{"compound": "Ga2S3", "system": "free-standing 2D crystal", "method": "hybrid DFT (HSE06)", "calculated max. energy gap near E_F [eV]": 2.921, "calculated HOMO-LUMO gap [eV]": 2.921}
{"compound": "BaCaTe4", "space_group": "#125", "method": "DFT (r2SCAN)", "calculated max. energy gap near E_F [eV]": 0.544, "calculated HOMO-LUMO gap [eV]": 0.544}
{"compound": "Ba2GeTe2F2", "space_group": "#115", "system": "neutral F vacancy defect (site 1 of 2), calculated in a cell of 28 atoms", "method": "MGGAC", "calculated max. energy gap near E_F [eV]": 0.859, "calculated HOMO-LUMO gap [eV]": 0.000}
{"compound": "calcium titanate-type MgAl2O4", "system": "Au substituting for Al, 1-in-12 replacement", "method": "DFT (r2SCAN)", "calculated max. energy gap near E_F [eV]": 3.356, "calculated HOMO-LUMO gap [eV]": 0.628}
{"compound": "Mg3Cd3S2Se4", "space_group": "#156", "system": "Hg substituting for Cd (next to 3 S and 1 Se), 1-in-12 replacement", "method": "vdW-DF-C09", "calculated max. energy gap near E_F [eV]": 1.051, "calculated HOMO-LUMO gap [eV]": 1.051}
{"compound": "Ga6NPAs4", "space_group": "#8", "system": "neutral As on the Ga site (site 4 of 6), calculated in a cell of 36 atoms", "method": "hybrid DFT (HSE06)", "calculated max. energy gap near E_F [eV]": 1.226, "calculated HOMO-LUMO gap [eV]": 1.226}
{"compound": "thortveitite-type In2Si2O7", "system": "Pb substituting for In, 1-in-6 replacement", "method": "vdW-DF2", "calculated max. energy gap near E_F [eV]": 2.039, "calculated HOMO-LUMO gap [eV]": 0.091}
{"compound": "Sr2CrTaO6", "space_group": "#87", "system": "In substituting for Sr, 1-in-8 replacement", "method": "r2SCAN+rVV10", "remark": "not the ground state", "calculated max. energy gap near E_F [eV]": 0.922, "calculated HOMO-LUMO gap [eV]": 0.573}
{"compound": "Cd3SbClI2", "space_group": "Pm", "system": "Br substituting for I (2-fold site), 1 in 8", "method": "DFT-PBEsol", "calculated max. energy gap near E_F [eV]": 0.572, "calculated HOMO-LUMO gap [eV]": 0.572}
{"compound": "CdHgZn2S4", "space_group": "#82", "system": "neutral Hg vacancy defect, calculated in a cell of 32 atoms", "method": "hybrid DFT (HSE06)", "remark": "doubtful: the moment doesn't fit the electron count, so bands are partly filled on this k-mesh", "calculated max. energy gap near E_F [eV]": 1.615, "calculated HOMO-LUMO gap [eV]": 0.000, "net spin magnetisation per cell [μ_B]": 1.75, "max. atomic spin moment m_s [μ_B]": 0.263}
{"compound": "In5GaP4As2", "space_group": "#115", "method": "r2SCAN+SOC", "calculated max. energy gap near E_F [eV]": 0.635, "calculated HOMO-LUMO gap [eV]": 0.635}
{"compound": "Ag2CdSnSe4", "space_group": "#6", "system": "neutral Sn on the Cd site, calculated in a cell of 32 atoms", "method": "hybrid DFT (HSE06)", "calculated max. energy gap near E_F [eV]": 1.188, "calculated HOMO-LUMO gap [eV]": 1.188}
{"compound": "Cd2Zn5Te7", "space_group": "#1", "system": "Al substituting for Zn (site 2 of 5), 1-in-10 replacement", "method": "r2SCAN+D3(BJ)-ATM+SOC", "calculated max. energy gap near E_F [eV]": 1.191, "calculated HOMO-LUMO gap [eV]": 0.000}
{"compound": "Ag3VS3Se", "space_group": "R3m", "system": "Mg substituting for Ag, 1 in 12", "method": "r2SCAN+rVV10", "calculated max. energy gap near E_F [eV]": 0.342, "calculated HOMO-LUMO gap [eV]": 0.342}
{"compound": "Ba3CaF8", "space_group": "I4/mmm", "method": "hybrid DFT (HSE06)", "calculated max. energy gap near E_F [eV]": 8.502, "calculated HOMO-LUMO gap [eV]": 8.502}
{"compound": "Li2TeCl6", "space_group": "#162", "system": "neutral Cl vacancy defect, calculated in a cell of 27 atoms", "method": "r2SCAN+D3(BJ)", "calculated max. energy gap near E_F [eV]": 1.012, "calculated HOMO-LUMO gap [eV]": 0.994}
{"compound": "In2Al3P5", "space_group": "C2", "method": "DFT (r2SCAN)", "calculated max. energy gap near E_F [eV]": 2.001, "calculated HOMO-LUMO gap [eV]": 2.001}
{"compound": "wurtzite MgSe", "space_group": "#186", "system": "Si substituting for Se, 1-in-36 replacement", "method": "HSE06+SOC", "calculated max. energy gap near E_F [eV]": 0.947, "net spin magnetisation per cell [μ_B]": 1.998, "max. atomic spin moment m_s [μ_B]": 0.424, "maximum absolute m_orb over all atomic sites [μ_B]": 0.197, "experiment": "undoped MgSe (zincblende, F-43m): band gap 4.0 eV"}
{"compound": "Ba4BiI5", "space_group": "Immm", "system": "neutral I vacancy (4-fold site), 30-atom cell", "method": "hybrid DFT (HSE06)", "calculated max. energy gap near E_F [eV]": 1.224, "calculated HOMO-LUMO gap [eV]": 0.358, "net spin magnetisation per cell [μ_B]": 1, "max. atomic spin moment m_s [μ_B]": 0.037}
{"compound": "Cd4SSe3", "space_group": "#6", "system": "neutral Se vacancy defect (site 2 of 6), calculated in a cell of 32 atoms", "method": "hybrid DFT (HSE06)", "calculated max. energy gap near E_F [eV]": 1.829, "calculated HOMO-LUMO gap [eV]": 1.829}
{"compound": "Ga3N2P", "space_group": "#119", "system": "neutral Ga vacancy defect (next to 4 N), calculated in a cell of 30 atoms", "method": "hybrid DFT (HSE06)", "calculated max. energy gap near E_F [eV]": 0.924, "calculated HOMO-LUMO gap [eV]": 0.000}
{"compound": "NbSe2Cl2", "space_group": "P-1", "system": "W substituting for Nb, 1 in 6", "method": "TPSSh", "calculated max. energy gap near E_F [eV]": 0.659, "calculated HOMO-LUMO gap [eV]": 0.653, "net spin magnetisation per cell [μ_B]": 1, "max. atomic spin moment m_s [μ_B]": 0.204}
{"compound": "SrV2P4O14", "space_group": "P-1", "system": "Cl substituting for O (site 5 of 7), 1 in 28", "method": "PBE0", "remark": "doubtful", "calculated max. energy gap near E_F [eV]": 2.179}
{"compound": "α-Cu3V2O8", "space_group": "P-1", "method": "B3LYP", "calculated max. energy gap near E_F [eV]": 2.778, "calculated HOMO-LUMO gap [eV]": 2.778, "max. atomic spin moment m_s [μ_B]": 0.738, "experiment": "band gap 2.18 eV (powder, diffuse reflectance)"}
{"compound": "Cs2PbSn2Te4", "space_group": "C2/m", "system": "neutral Pb interstitial, 27-atom cell", "method": "hybrid DFT (HSE06)", "calculated max. energy gap near E_F [eV]": 0.879, "calculated HOMO-LUMO gap [eV]": 0.879}
{"compound": "Bi2OSF2", "space_group": "#26", "system": "Sb substituting for Bi (7-fold site), 1-in-8 replacement", "method": "r2SCAN+D3(BJ)", "calculated max. energy gap near E_F [eV]": 2.881, "calculated HOMO-LUMO gap [eV]": 2.881}
{"compound": "K4CdBr6", "space_group": "R-3c", "system": "neutral Cd vacancy, 44-atom cell", "method": "DFT-PBEsol", "calculated max. energy gap near E_F [eV]": 3.168, "calculated HOMO-LUMO gap [eV]": 0.068}
{"compound": "Cd3ZnS4", "space_group": "#160", "method": "hybrid DFT (HSE06)", "calculated max. energy gap near E_F [eV]": 2.255, "calculated HOMO-LUMO gap [eV]": 2.255}
{"compound": "CaInO2Cl", "space_group": "C2/m", "method": "HSE12s", "calculated max. energy gap near E_F [eV]": 4.596, "calculated HOMO-LUMO gap [eV]": 4.596}
{"compound": "Mg2Ga2S5", "space_group": "#164", "system": "neutral Ga vacancy defect, calculated in a cell of 36 atoms", "method": "DFT (LDA)", "remark": "doubtful: the run may have ended in a false, metastable or unconverged electronic or spin state", "calculated max. energy gap near E_F [eV]": 0.688, "calculated HOMO-LUMO gap [eV]": 0.000}
{"compound": "In5AlP5As", "space_group": "#8", "system": "neutral Al on the In site (site 5 of 5), calculated in a cell of 36 atoms", "method": "HISS+SOC", "calculated max. energy gap near E_F [eV]": 1.937, "calculated HOMO-LUMO gap [eV]": 1.937}
{"compound": "CuH6N2Br", "space_group": "#15", "system": "As substituting for N, 1-in-12 replacement", "method": "HSE06+D3(BJ)", "calculated max. energy gap near E_F [eV]": 3.571, "calculated HOMO-LUMO gap [eV]": 3.571}